First-principles data

With DFT-PBEsol, we obtain for Bi2In3K3 [P-6m2] (remark: doubtful: the k-mesh, or the interpolation on it, may be too coarse) an average volume per atom of 36.5 Å³ per atom.

Calculations on GaAl2BAs4 [P-42m] (-1.2% biaxial strain in the (001) plane) with GFN1-xTB (tight binding) yield an average volume per atom of 19.6 Å³ per atom.

With DFT-PBEsol, we obtain for ZrSiO4 [C2] (remark: doubtful) an average volume per atom of 23.3 Å³ per atom. When ZrSiO4 (I41/amd) is measured, the volume is 10.94 Å³/atom (diffraction).

Calculations on Pt2BaS3 [P4_12_12] (+1.6% biaxial strain in the (001) plane) with DFT-PBE yield an average volume per atom of 24.8 Å³ per atom. Experimentally, unstrained Pt2BaS3 (P41212) has a volume of 23.55 Å³/atom (diffraction).

Calculations on Mg3PAs [Cmme] (-2% biaxial strain in the (100) plane) with DFT-PBE yield an average volume per atom of 22.2 Å³ per atom.

Calculations on Nb2ZrN3 [Immm] (+2% biaxial strain in the (001) plane) with PET-MAD-S 1.6 (machine-learned potential) yield an average volume per atom of 11.5 Å³ per atom.

Calculations on rock-salt InP [Fm-3m] with rSCAN yield an average volume per atom of 20.7 Å³ per atom. Measurements on InP (F-43m) find a volume of 25.41 Å³/atom (diffraction).

With rev-vdW-DF2, we obtain for GaB5N5P [P3m1] an average volume per atom of 9.3 Å³ per atom.

With PET-OMAD-S (machine-learned potential), we obtain for Pb3Ge7C2 [Cm] an average volume per atom of 22.4 Å³ per atom.

With DFT (r2SCAN), we obtain for Te [Pm-3m] an average volume per atom of 32.4 Å³ per atom. Experimentally, Te (P3121) has a volume of 34.00 Å³/atom (diffraction).

With DFT (r2SCAN), we obtain for Nb5ZrN6 [R32] (at 3 GPa) an average volume per atom of 11.0 Å³ per atom.

With PET-OMat-S (machine-learned potential), we obtain for Ca2NbWO6 [P4/m] (at 8 GPa) an average volume per atom of 12.4 Å³ per atom.

Calculations on Al4InSb5 [R3m] with DFT-PBEsol yield an average volume per atom of 30.3 Å³ per atom.

With MACE-MPA-0 (machine-learned potential), we obtain for ZnCdMg2O4 [Pmm2] an average volume per atom of 10.9 Å³ per atom.

With DFT-PBE, we obtain for Ca2As [I4/mmm] an average volume per atom of 27.7 Å³ per atom.

Calculations on Ta5Ge3 [I4/mcm] (+2.4% biaxial strain in the (001) plane) with PET-MAD-S 1.6 (machine-learned potential) yield an average volume per atom of 17.0 Å³ per atom.